PET-OMAD-S+D3(BJ) (machine-learned potential) predicts that monoclinic C6H3Cl3 (C2/c, no. 15) (at 4 gigapascals) has a volume of 11.3 Å³/atom.

rev-vdW-DF2 predicts that orthorhombic MoTa3Se6Te2 (Pmm2, no. 25) has a volume of 23.0 Å³/atom.

SevenNet-0 (machine-learned potential) predicts that monoclinic HgZn4O5 (C2/m, no. 12) has a volume of 11.8 Å³/atom.

hybrid DFT (HSE06) gives tetragonal Pt6CrV (P4/mmm, no. 123) ((001) in-plane biaxial strain of +1.5%) a volume of 15.1 Å³/atom.

DFT (PBEsol) predicts that FeCo2Zn3 (Cmmm) has a volume of 11.8 Å³/atom.

DFT (r2SCAN) gives orthorhombic Bi2SnBa (Cmcm, no. 63) ((100) in-plane biaxial strain of +2%) a volume of 35.7 Å³/atom.

MACE-MPA-0 (machine-learned potential) gives orthorhombic Cu2Mg2CsAs3 (Pmmm, no. 47) (at 1.5 gigapascals) a volume of 23.4 Å³/atom.

Experiment gives ZnSe (F-43m) a volume of 22.55 Å³/atom (diffraction). r2SCAN+rVV10 predicts that trigonal ZnSe (P-3m1, no. 164) has a volume of 23.1 Å³/atom.